## rhombohedral Y6IrO12 (space group R-3, #148), [0001] axis strained uniaxially by +3%
DFT-r2SCAN results
cell parameter a: 9.686 Å
cell length c: 9.611 Å
ρ_calc: 5.854 g cm⁻³
⟨d_NN⟩: 2.103 Å
distance from oxygen to the closest atom in its first coordination shell: 1.961 Å
longest O–X distance (X = first-shell neighbor): 2.316 Å

## hexagonal TaWMo2Co12 (space group P-6m2, #187), +1% equibiaxial strain in (0001)
DFT-r2SCAN results
cell parameter a: 5.125 Å
cell length c: 8.133 Å
ρ_calc: 11.34 g cm⁻³
⟨d_NN⟩: 2.487 Å
distance from tungsten to the closest atom in its first coordination shell: 2.529 Å
longest W–X distance (X = first-shell neighbor): 2.563 Å

## monoclinic W3CrO12 (space group Cm, #8), at 10 GPa
DFT-r2SCAN results
cell parameter a: 10.41 Å
b lattice parameter: 10.46 Å
cell length c: 3.808 Å
ρ_calc: 6.370 g cm⁻³
⟨d_NN⟩: 1.751 Å
distance from oxygen to the closest atom in its first coordination shell: 1.595 Å

## Sn2GeSe3 (space group C2/c)
DFT-r2SCAN results
cell parameter a: 7.262 Å
b lattice parameter: 12.47 Å
cell length c: 7.202 Å
ρ_calc: 5.898 g cm⁻³
⟨d_NN⟩: 2.840 Å
∠(a, c) of the conventional cell: 109.1 °

## rhombohedral Ta2Nb2SiC2 (space group R3m, #160)
DFT-r2SCAN results
cell parameter a: 3.116 Å
cell length c: 35.06 Å
ρ_calc: 10.14 g cm⁻³
⟨d_NN⟩: 2.264 Å
distance from carbon to the closest atom in its first coordination shell: 2.171 Å
longest C–X distance (X = first-shell neighbor): 2.194 Å

## tetragonal Mn5Ga2Ge (space group I-4m2, #119)
DFT-PBEsol results
remark: not the ground state
cell parameter a: 3.713 Å
cell length c: 14.14 Å
ρ_calc: 8.290 g cm⁻³
⟨d_NN⟩: 2.542 Å
distance from manganese to the closest atom in its first coordination shell: 2.533 Å
longest Mn–X distance (X = first-shell neighbor): 2.626 Å

## rhombohedral SrMnO3 (space group R-3c, #167), without spin polarization
DFT-PBEsol results
cell parameter a: 5.293 Å
cell length c: 12.96 Å
ρ_calc: 6.036 g cm⁻³
⟨d_NN⟩: 2.026 Å

## hexagonal Ti4InGeN2 (space group P-6m2, #187)
DFT-r2SCAN results
cell parameter a: 3.055 Å
cell length c: 13.43 Å
ρ_calc: 6.224 g cm⁻³
⟨d_NN⟩: 2.280 Å

## orthorhombic TiVCr2N4 (space group Pmmm, #47)
DFT-r2SCAN results
cell parameter a: 2.961 Å
b lattice parameter: 4.198 Å
cell length c: 5.929 Å
ρ_calc: 5.832 g cm⁻³
⟨d_NN⟩: 2.091 Å
distance from nitrogen to the closest atom in its first coordination shell: 2.083 Å

## tetragonal Mg4GaSn5 (space group P4/mmm, #123), [110] axis strained uniaxially by +3%
DFT-r2SCAN results
cell parameter a: 3.358 Å
cell length c: 20.81 Å
ρ_calc: 5.387 g cm⁻³
⟨d_NN⟩: 3.111 Å
distance from gallium to the closest atom in its first coordination shell: 3.111 Å
longest Ga–X distance (X = first-shell neighbor): 3.358 Å

## rhombohedral Nb4W2CoNi (space group R-3m, #166), +2% equibiaxial strain in (0001)
DFT-r2SCAN results
cell parameter a: 4.563 Å
cell length c: 21.55 Å
ρ_calc: 10.99 g cm⁻³
⟨d_NN⟩: 2.690 Å
distance from nickel to the closest atom in its first coordination shell: 2.716 Å
longest Ni–X distance (X = first-shell neighbor): 2.786 Å

## triclinic C10H18Br2N4S2Sn (space group P-1, #2), at 6 GPa
r2SCAN+D3(BJ) results
cell parameter a: 6.289 Å
b lattice parameter: 6.782 Å
cell length c: 8.204 Å
ρ_calc: 2.727 g cm⁻³
⟨d_NN⟩: 1.205 Å
distance from carbon to the closest atom in its first coordination shell: 1.067 Å
experiment: C10H18Br2N4S2Sn (P-1): a = 8.641, b = 7.236, c = 7.337 Å (293 K, X-ray diffraction, on the paper's own axes)

## tetragonal NbWPd8 (space group P4/m, #83)
DFT-r2SCAN results
cell parameter a: 6.268 Å
cell length c: 3.838 Å
ρ_calc: 12.42 g cm⁻³
⟨d_NN⟩: 2.735 Å

## Ni2Ge3Si (space group Aem2), at 3 GPa
DFT-r2SCAN results
cell parameter a: 5.620 Å
b lattice parameter: 10.66 Å
cell length c: 5.617 Å
ρ_calc: 7.172 g cm⁻³
⟨d_NN⟩: 2.421 Å
distance from germanium to the closest atom in its first coordination shell: 2.423 Å

## hexagonal Sc3CoIn (space group P63/mmc, #194)
DFT-r2SCAN results
cell parameter a: 6.898 Å
cell length c: 5.094 Å
ρ_calc: 4.883 g cm⁻³
⟨d_NN⟩: 2.610 Å
distance from cobalt to the closest atom in its first coordination shell: 2.473 Å
longest Co–X distance (X = first-shell neighbor): 2.547 Å

## wolframite-type MgWO4 (space group P2/c, #13)
DFT-HSE06 results
cell parameter a: 4.690 Å
b lattice parameter: 5.684 Å
cell length c: 4.928 Å
ρ_calc: 6.882 g cm⁻³
⟨d_NN⟩: 1.872 Å
∠(a, c) of the conventional cell: 90.69 °
experiment: a = 4.689, b = 5.675, c = 4.928 Å (wolframite, powder x-ray diffraction, on the paper's own axes), density 6.89 g/cm³

## orthorhombic In7P3As3Sb (space group Imm2, #44)
DFT-r2SCAN results
cell parameter a: 4.306 Å
b lattice parameter: 4.307 Å
cell length c: 42.52 Å
ρ_calc: 5.236 g cm⁻³
⟨d_NN⟩: 2.615 Å
distance from arsenic to the closest atom in its first coordination shell: 2.639 Å

## PdPtBi2O8 (space group P2/m), +0.5% biaxial strain in the (100) plane
DFT-PBEsol results
cell parameter a: 4.731 Å
b lattice parameter: 6.703 Å
cell length c: 4.867 Å
ρ_calc: 9.118 g cm⁻³
⟨d_NN⟩: 2.029 Å
distance from oxygen to the closest atom in its first coordination shell: 1.965 Å

## cubic Ta (space group Im-3m, #229), +0.5% equibiaxial strain in (111)
DFT-r2SCAN results
cell parameter a: 3.310 Å
ρ_calc: 16.58 g cm⁻³
⟨d_NN⟩: 2.846 Å
distance from tantalum to the closest atom in its first coordination shell: 2.846 Å
longest Ta–X distance (X = first-shell neighbor): 2.873 Å
perpendicular strain ε_⊥ along the (111) normal: -0.540 %
experiment: unstrained Ta (Im-3m): a = 3.304 Å (X-ray powder diffraction), density 16.6 g/cm³ (bulk)

## LiLa2RuO6 (space group P21/c)
DFT-r2SCAN results
cell parameter a: 5.544 Å
b lattice parameter: 5.649 Å
cell length c: 9.591 Å
ρ_calc: 6.521 g cm⁻³
⟨d_NN⟩: 2.057 Å
∠(a, c) of the conventional cell: 125.2 °
experiment: a = 5.556, b = 5.598 Å (powder, 300 K, neutron diffraction, on the paper's own axes)

## trigonal Hf3Ta2WN6 (space group P3m1, #156), [11-20] axis strained uniaxially by -3%
DFT-r2SCAN results
cell parameter a: 3.003 Å
cell length c: 16.91 Å
ρ_calc: 14.95 g cm⁻³
⟨d_NN⟩: 2.179 Å
distance from nitrogen to the closest atom in its first coordination shell: 2.146 Å
longest N–X distance (X = first-shell neighbor): 2.361 Å

## hexagonal TiCoSi (space group P-62m, #189)
DFT-r2SCAN results
cell parameter a: 5.974 Å
cell length c: 3.704 Å
ρ_calc: 5.869 g cm⁻³
⟨d_NN⟩: 2.399 Å
distance from titanium to the closest atom in its first coordination shell: 2.560 Å
longest Ti–X distance (X = first-shell neighbor): 3.060 Å

## Hg3SSe2 (space group P3m1), -2% uniaxial strain along [0001]
DFT-r2SCAN results
cell parameter a: 4.345 Å
cell length c: 20.78 Å
ρ_calc: 7.739 g cm⁻³
⟨d_NN⟩: 2.627 Å
distance from selenium to the closest atom in its first coordination shell: 2.656 Å
longest Se–X distance (X = first-shell neighbor): 2.692 Å

## In2Ga5As5Sb2 (space group R3m), at 1 GPa
DFT-r2SCAN results
cell parameter a: 4.173 Å
cell length c: 71.64 Å
ρ_calc: 5.518 g cm⁻³
⟨d_NN⟩: 2.501 Å
distance from gallium to the closest atom in its first coordination shell: 2.438 Å
longest Ga–X distance (X = first-shell neighbor): 2.625 Å